rev-vdW-DF2 gives orthorhombic NbWCN (Pmm2, No. 25) (-4.5% biaxial strain in the (010) plane, other dimensions held) an electronic density of states near the Fermi level (within about 0.2 eV) of 0.115 states/eV per atom, a strain energy Es of 135.3 meV/atom and an avg. in-plane stress (+ = tension) of -49.31 GPa.

DFT (PBEsol) predicts that tetragonal Hg2SeTe (P-4m2, No. 115) (on the lattice of Cd2SeTe) (remark: doubtful) has an elastic constant C44 of 16.60 GPa, a Poisson's ratio (Hill) of 0.394, a polycrystalline longitudinal sound velocity of 2.867 km/s, a S-wave velocity of the polycrystalline material of 1.198 km/s and a Debye temperature from elastic constants of 128.3 K.

vdW-DF2 gives orthorhombic lithium strontium niobium oxide (Li2SrNb2O7) (Cmcm, No. 63) a computed band gap Eg of 1.76 eV.

DFT (PBEsol) gives monoclinic titanium manganese lead silicide (TiMnPb2Si2) (C2/m, No. 12) a volume of 19.1 Å³ per atom.

DFT (PBE) gives tetragonal barium titanium oxide (Ba2TiO4) (I4/mmm, No. 139) a lowest q = 0 optical phonon frequency ν_opt (minus sign if imaginary) of -168.5 cm^-1 and an average electronic part of the relative permittivity of 5.188.

revPBE+D3(BJ) gives rhombohedral CdZnSeTe (R3m, No. 160) (+1.6% biaxial strain in the (0001) plane) a lowest q = 0 optical phonon frequency ν_opt (minus sign if imaginary) of 34.42 cm^-1.

DFT (PBEsol) predicts that monoclinic Hg2SSe (Cm, No. 8) (-1.2% biaxial strain in the (001) plane) has an a of 15.54 Å, a b of 4.204 Å, a lattice parameter c of 7.437 Å, a ρ of 7.868 g/cc, an average nearest-neighbor distance of 2.574 Å and a minimum first-shell coordination distance d_min of Se of 2.635 Å.

Stillinger-Weber (force field) predicts that hawleyite (CdS) (+3% biaxial strain in the (001) plane, other dimensions held) has a strain energy Es of 19.33 meV/atom and an avg. in-plane stress (+ = tension) of 3.937 GPa.

DFT (PBEsol) gives orthorhombic hafnium tin oxide (HfSnO4) (Cmmm, No. 65) (+2.4% uniaxial strain along [001]) (remark: without LO-TO splitting) a highest phonon wavenumber at q = 0 (without LO–TO splitting) of 755 cm^-1.

DFT (PBEsol) predicts that PdNi3Ge4 (Pm) (-0.75% uniaxial strain along [001]) has an electronic density of states near the Fermi level (within about 0.2 eV) of 0.291 states/eV per atom, a strain energy Es of 0.334 meV/atom and a stress along the uniaxial loading direction (positive for tension) of -0.924 GPa.

DFT-LDA predicts that orthorhombic Cd3F2Br2Cl2 (Fmmm, No. 69) (-1% uniaxial strain along [001]) has a CBM effective mass of 0.28 m₀.

DFT (PBEsol) gives W2Mo2SSe7 (Cm) (remark: doubtful) a CBM effective mass of 0.47 m₀.

Measurements on Zn3P2 (P42/nmc) at ambient pressure find a volume of 18.59 Å³/atom (diffraction). r2SCAN meta-GGA gives Zn3P2 (Pn-3m) (at 1.5 GPa) a volume of 17.7 Å³ per atom.

WC gives TeO3 (R-3c) (-3% biaxial strain in the (0001) plane) a computed lowest direct band-gap energy E_dir of 1.382 eV.

PBE+D3(BJ) predicts that trigonal WMoSe2Te2 (P3m1, No. 156) (+6.75% shear strain between [11-20] and [0001]) (remark: doubtful: the differences between the cells may be largely numerical noise or rounding) has a CBM effective mass of 0.48 m₀.

r2SCAN meta-GGA gives trigonal indium aluminum phosphide (InAl2P3) (P3m1, No. 156) (remark: without LO-TO splitting) a highest phonon wavenumber at q = 0 (without LO–TO splitting) of 444 cm^-1.

PBE+D3(BJ) predicts that rhombohedral indium aluminum oxide (InAlO3) (R-3c, No. 167) has a computed band gap Eg of 1.95 eV.

Tersoff (force field) gives monoclinic Ge5Si3 (Cm, No. 8) (+2% biaxial strain in the (001) plane) a strain energy Es of 9.139 meV/atom and an avg. in-plane stress (+ = tension) of 3.299 GPa.

DFT (PBEsol) gives an atomically thin sheet of SnSiS2Se2 a ΔEf of -0.38 eV per atom.

SevenNet-0+D3(BJ) (machine-learned potential) predicts that trigonal Mg4S2SeTe (P3m1, No. 156) (remark: without LO-TO splitting) has a highest phonon wavenumber at q = 0 (without LO–TO splitting) of 369 cm^-1.

DFT-LDA predicts that LaYAl2O6 (R32) (-0.5% biaxial strain in the (0001) plane) has a CBM effective mass of 1.28 m₀.

DFT (PBE) gives CsLiTa2O6 (Fm-3m) a computed band gap Eg of 2.15 eV.

DFT (PBEsol) gives Ba3ZrTi2O9 (Cmm2) (at 10 GPa) (remark: doubtful) a directionally averaged hole effective mass (harmonic mean) of 1.101 m₀.

When ZrO2 (Fm-3m) is measured, a = 5.09 Å (fluorite, 298 K). DFT (PBE) predicts that cubic ZrO2 (Fm-3m, No. 225) (remark: doubtful) has an average nearest-neighbor distance of 2.216 Å, an a of 5.118 Å and a ⟨d⟩ from the Zr site to its 8 NNs of 2.216 Å.